{"formula": "hexagonal Ba1 Fe1 O3", "sg": "P63/mmc", "case": "under +6.75% shear between [1-100] and [11-20]", "xc": "DFT-PBEsol", "net magnetic moment [μB per atom]": 0.4, "experiment": "unstrained Ba1 Fe1 O3 (cubic perovskite, Pm-3m): saturation moment per atom 0.7 μB (powder, in a saturating field, magnetisation)"}
{"formula": "rhombohedral C5 Ta3 W2", "sg": "R-3m", "case": "under +5.4% shear between [1-100] and [11-20]", "xc": "r2SCAN+rVV10", "density of states within about 0.2 eV of the Fermi level [states/eV per atom]": 0.325, "energy relative to the unstrained cell [meV/atom]": 21.64, "shear stress [GPa]": 11.62}
{"formula": "tetragonal ordered Sn0.0625Ge0.0625Si0.875", "sg": "P-4m2", "xc": "DFT-r2SCAN", "hole mass (harmonic mean over directions) [m_e]": 0.213}
{"formula": "GaB3N2As2", "sg": "Pmm2", "xc": "rVV10", "volume [Å³ per atom]": 15}
{"formula": "trigonal Hf3 Se8 Ta2 Te2", "sg": "P3m1", "xc": "DFT-PBEsol", "density of states within about 0.4 eV of the Fermi level [states/eV per atom]": 0.376}
{"formula": "monoclinic ordered In0.1Ga0.1Al0.8As", "sg": "Cm", "case": "-1% (100) biaxial strain", "xc": "DFT-PBE", "hole mass (harmonic mean over directions) [m_e]": 0.224, "energy relative to the unstrained cell [meV/atom]": 2.038, "mean in-plane stress, positive in tension [GPa]": -1.367}
{"formula": "monoclinic Al1 O6 Sc3", "sg": "Cm", "xc": "DFT-PBE", "formation energy [eV per atom]": -3.3}
{"formula": "Pb3Ti2SnO9", "sg": "P4mm", "case": "+0.75% biaxial strain in the (001) plane", "xc": "DFT-PBE", "remark": "doubtful: it includes the strain energy of another functional's geometry", "energy relative to the unstrained cell [meV/atom]": 1.343}
{"formula": "tetragonal ordered FeS0.5Se0.5", "sg": "P4/nmm", "case": "-3% (001) biaxial strain", "xc": "r2SCAN+rVV10", "remark": "doubtful", "density of states within about 0.2 eV of the Fermi level [states/eV per atom]": 0.689}
{"formula": "trigonal ordered ZnS0.875Se0.125", "sg": "P3m1", "case": "at a pressure of 20 GPa", "xc": "DFT (LDA)", "volume [Å³ per atom]": 16}
{"formula": "rock salt GeS", "sg": "Fm-3m", "xc": "DFT-PBEsol", "longitudinal speed of sound in a polycrystal [km/s]": 5.615, "transverse speed of sound in a polycrystal [km/s]": 3.437, "elastic Debye temperature [K]": 423.5}
{"formula": "Ti4Se3Te5", "sg": "Pm", "case": "on the lattice of Mo4Se3Te5", "xc": "PBE+D3(BJ)", "theoretical band gap [eV]": 0.0}
{"formula": "tetragonal Hf1 O9 Sr3 Ti2", "sg": "P4/mmm", "case": "under uniaxial strain of +2.4% in the [001] direction, other dimensions fixed", "xc": "r2SCAN+rVV10", "theoretical band gap [eV]": 2.1}
{"formula": "GeSi2C3", "sg": "P63mc", "xc": "DFT-PBE", "theoretical smallest direct gap [eV]": 3.229}
{"formula": "PVO4", "sg": "Cmmm", "xc": "DFT-PBEsol", "remark": "not the ground state", "density [g/cm³]": 4.703, "mean distance to the nearest neighbour [Å]": 1.740, "lattice constant a [Å]": 6.161, "lattice constant b [Å]": 6.303, "lattice constant c [Å]": 2.653, "mean distance from the V site to its 6 nearest neighbours [Å]": 1.963}
{"formula": "trigonal ordered AlAs0.5P0.5", "sg": "P3m1", "xc": "GW (G₀W₀@PBE)", "theoretical smallest direct gap [eV]": 2.675}
{"formula": "ZnSe", "sg": "P63mc", "case": "on the lattice of ZnS", "xc": "PBE+D3(BJ)", "theoretical band gap [eV]": 1.9, "experiment": "unstrained ZnSe (wurtzite, P63mc): band gap 2.83 eV (300 K)"}
{"formula": "8H-ZnS", "case": "+2% (0001) biaxial strain, out-of-plane dimension fixed", "xc": "GLLB-SC", "hole mass (harmonic mean over directions) [m_e]": 0.449, "experiment": "unstrained ZnS (phase not stated): hole mass 0.59 m_e"}
{"formula": "tetragonal Ba2 O6 Sn1 Zr1", "sg": "P4/mmm", "case": "+3.6% (110) biaxial strain", "xc": "LAK", "hole mass (harmonic mean over directions) [m_e]": 1.354, "energy relative to the unstrained cell [meV/atom]": 33.18, "mean in-plane stress, positive in tension [GPa]": 9.698}
{"formula": "KFe2S6", "sg": "Fd-3m", "xc": "MACE-MPA-0 (machine-learned potential)", "remark": "not the ground state", "shear modulus (Hill average) [GPa]": 8.32, "Young's modulus (Hill average) [GPa]": 23.60, "elastic constant C11 [GPa]": 54.05, "elastic constant C12 [GPa]": 45.94, "elastic constant C44 [GPa]": 13.40, "Poisson's ratio (Hill average)": 0.419}
{"formula": "orthorhombic Ag1 Au1 Sn8", "sg": "C222", "xc": "DFT-PBE", "volume [Å³ per atom]": 27}
{"formula": "trigonal ordered Hg0.5Zn0.5Se", "sg": "P3m1", "case": "-0.5% (0001) biaxial strain", "xc": "DFT-PBEsol", "volume [Å³ per atom]": 25}
{"formula": "cubic Fe1 Si1 Zn2", "sg": "Fm-3m", "xc": "DFT-PBE", "remark": "not the ground state", "density of states within about 0.2 eV of the Fermi level [states/eV per atom]": 0.820, "mean Fermi velocity [10⁵ m/s]": 3.695, "spin polarisation near the Fermi level [%]": -43.41, "largest spin moment on one atom [μB]": 2.015, "Drude plasma energy (mean over directions) [eV]": 5.511, "resistivity times mean free path, ρλ (mean over directions) [10⁻¹⁶ Ω m²]": 9.668}
{"formula": "YLi2B2C", "sg": "I4/mmm", "xc": "PET-OMat-S (machine-learned potential)", "remark": "without LO-TO splitting", "highest zone-center phonon frequency [cm⁻¹]": 1373}
{"formula": "orthorhombic Ba2 Cr2 Cu1 P4", "sg": "Ibam", "xc": "DFT-PBE", "largest spin moment on one atom [μB]": 0.000}
{"formula": "Ba2CuWO6", "sg": "Fm-3m", "case": "+1.2% shear strain between [110] and [001]", "xc": "PET-OMat-S (machine-learned potential)", "energy relative to the unstrained cell [meV/atom]": 0.482, "shear stress [GPa]": 0.920}
{"formula": "orthorhombic Ba1 Li2 Si4", "sg": "Ima2", "xc": "PET-OMat-S (machine-learned potential)", "formation energy [eV per atom]": -0.2}
{"formula": "rhombohedral Au1 Mn2 Ni1 Sb2", "sg": "R3m", "case": "at a pressure of 6 GPa", "xc": "DFT-PBEsol", "volume [Å³ per atom]": 18}
{"formula": "B2 AlNi", "sg": "Pm-3m", "xc": "DFT-r2SCAN", "elastic Debye temperature [K]": 542.1}
{"formula": "orthorhombic O4 Si1 Ti1", "sg": "C2221", "xc": "PW91", "remark": "doubtful", "mean electron effective mass [electron masses]": 6.80}
{"formula": "rhombohedral ordered Mg0.5Zn0.5O", "sg": "R-3m", "case": "-1% (0001) biaxial strain", "xc": "DFT-PBE", "strain normal to the (0001) plane [%]": 0.573}
{"formula": "Sb1 Sc1 Te3", "case": "free-standing 2D crystal", "xc": "DFT-PBE", "formation energy [eV per atom]": -0.7}